formula  symmetry  system  theory  V/N [Å³ per atom]  lab value
Ru$_{2}$Rh  P$\bar{3}$m1  -  PBEsol  13.4  -
B3 BeTe  -  uniaxial strain ∥ [111]: +1%  GFN1-xTB (tight binding)  21.6  -
MgHgS2  P-4m2  -1% biaxial strain in the (001) plane  PBEsol  23.8  -
Mg4PbGe  P4/mmm  -  PET-OMAD-S (machine-learned potential)  23.9  -
AlB2-type TiB$_{2}$  P6/mmm  uniaxial strain ∥ [1$\bar{1}$00]: -1.2%  PBEsol  8.3  unstrained TiB2 (P6/mmm): volume = 8.55 Å³/atom (diffraction)
1T-SnS$_{2}$  -  external pressure of 4.5 GPa  PBE+D3(BJ)  20.3  -
AlN  -  -  PBE  10.7  volume = 10.43 Å³/atom (diffraction)
Pt2Mo-type VNi2  Immm  -  PBEsol  11.0  volume = 11.57 Å³/atom (diffraction)
rock-salt BaS  Fm-3m  -  PBE+D3(BJ)  32.4  volume = 32.58 Å³/atom (diffraction)
CaBr$_{2}$  Fm$\bar{3}$m  -  PBEsol  29.2  CaBr2 (Pnnm): volume = 32.74 Å³/atom (diffraction)
GaAs  -  external pressure of 6 GPa  PET-OMat-S (machine-learned potential)  21.9  GaAs (F-43m) at ambient pressure: volume = 22.59 Å³/atom (diffraction)
B$_{6}$As  R$\bar{3}$m  -  PBEsol  9.2  -
TaWMo$_{2}$  Fm$\bar{3}$m  -  r2SCAN  16.2  -
B$_{2}$NAs  P$\bar{4}$m2  external pressure of 9 GPa  PBEsol  9.1  -
K3AuO  Pm-3m  at 4.5 GPa  PBE  25.5  K3AuO (Pm-3m) at ambient pressure: volume = 28.78 Å³/atom (diffraction)
TiSi$_{2}$C$_{3}$  I$\bar{4}$m2  +3% equibiaxial strain in (001)  PET-OMat-S (machine-learned potential)  11.8  -
zinc-blende CdSe  F$\bar{4}$3m  uniaxial strain ∥ [001]: -2.4%  LDA  27.6  unstrained CdSe (P63mc): volume = 28.05 Å³/atom (diffraction)
AlBN2  R3m  -0.5% uniaxial strain along [0001]  PBEsol  8.2  -
ordered Ga$_{0.5}$Al$_{0.5}$N  P3m1  -1.2% equibiaxial strain in (0001)  optB88-vdW  11.0  -
2H-ZnS  -  +2.25% equibiaxial strain in (0001)  Stillinger-Weber (force field)  20.1  unstrained ZnS (P63mc): volume = 19.81 Å³/atom (diffraction)
Sc$_{2}$GaN$_{3}$  I4/mmm  uniaxial strain ∥ [001]: -4.5%  MACE-MPA-0 (machine-learned potential)  10.9  -
ZnAgSb  F$\bar{4}$3m  -  LDA  20.6  -
Li$_{2}$CuSn  F$\bar{4}$3m  -  PET-OMAD-S (machine-learned potential)  15.0  volume = 15.49 Å³/atom (diffraction)
ZnIn$_{2}$  Fm$\bar{3}$m  -  PBE+SOC  24.6  -